DFT results

V2CSe2 (R-3m), using the Nb2CSe2 cell parameters | r²SCAN+D3(BJ) (remark: without LO-TO splitting) | top zone-centre optical mode 502 cm⁻¹
K3RbGe2As4 (Cm), uniaxially strained by +2% along [100] | PBEsol | calculated bandgap energy 0.81 eV
ZrSi2O6 (P-31m) | HSE06 | calculated Eg^dir 5.685 eV
corundum-type Ti2O3 (R-3c) | optB88-vdW | density of electronic states g(E) within roughly 0.4 eV on either side of the Fermi level 0.578 states/eV per atom
Ti3Mo3RhCu (R3) | PET-MAD-S 1.6 (machine-learned potential) | lowest q = 0 optical phonon frequency ν_opt (minus sign if imaginary) 124.5 cm⁻¹
ScRh2NiB (P4/mmm), +3% biaxial strain parallel to (110) | HSE06 (remark: without LO-TO splitting) | top zone-centre optical mode 550 cm⁻¹
Zr2Au4ZnAl (P-3m1) | PET-OMat-S (machine-learned potential) | formation energy -0.52 eV per atom
BaIn2 (Imma) | r²SCAN+SOC | density of electronic states g(E) within roughly 0.2 eV on either side of the Fermi level 0.192 states/eV per atom
BaCN2 (C2/m) | evGW@r²SCAN | calculated bandgap energy 4.95 eV
Ru3IrGeSi3 (R3) | PBEsol | lowest q = 0 optical phonon frequency ν_opt (minus sign if imaginary) 111.9 cm⁻¹
Pd4Ag4AlGa (Cmmm) | r²SCAN-L | formation energy -0.40 eV per atom
Cd2Zn4S2TeSe3 (C2) | r2SCAN | calculated Eg^dir 1.411 eV
gamma-TeO2 | PBEsol | mean atomic volume 15.1 Å³/atom; vs observed: volume = 15.23 Å³/atom (diffraction)
InGaZnO4 (R3m), +2% biaxial strain parallel to (0001) | r2SCAN | direction-averaged lattice contribution to the thermal conductivity at 300 K 16.95 W m⁻¹ K⁻¹ | κ_lat ⊥ c at 300 K 17.94 W m⁻¹ K⁻¹ | lattice thermal conductivity in the c direction at 300 K 14.97 W m⁻¹ K⁻¹ | Tr(κL)/3 at 300 K with zero isotopic mass variance 17.20 W m⁻¹ K⁻¹
Mg3BN3 (P4/mmm), uniaxially strained by -1% along [001] | PBEsol (remark: without LO-TO splitting) | top zone-centre optical mode 1752 cm⁻¹
HfV3N4 (Pmm2) | LDA | calculated bandgap energy 0.00 eV